wurtzite indium(III) nitride (space group P63mc, #186), [11-20] axis strained uniaxially by -2.4%; vdW-DF2 (remark: without LO-TO splitting); top optical phonon 511 cm⁻¹ [experiment: InN (F-43m): highest zone-centre phonon 457 cm⁻¹ (film, Raman scattering)]
La2MgSc (space group Pmm2, #25); PET-OMat-S (machine-learned potential) (remark: without LO-TO splitting); top optical phonon 189 cm⁻¹
SnPd2Li (space group Fm-3m, #225), with the lattice vectors of ZrPd2Sn; PET-MAD-S 1.6 (machine-learned potential) (remark: without LO-TO splitting); top optical phonon 278 cm⁻¹
AgGaSn2 (space group P4/mmm); PET-MAD-S 1.6 (machine-learned potential) (remark: without LO-TO splitting); top optical phonon 118 cm⁻¹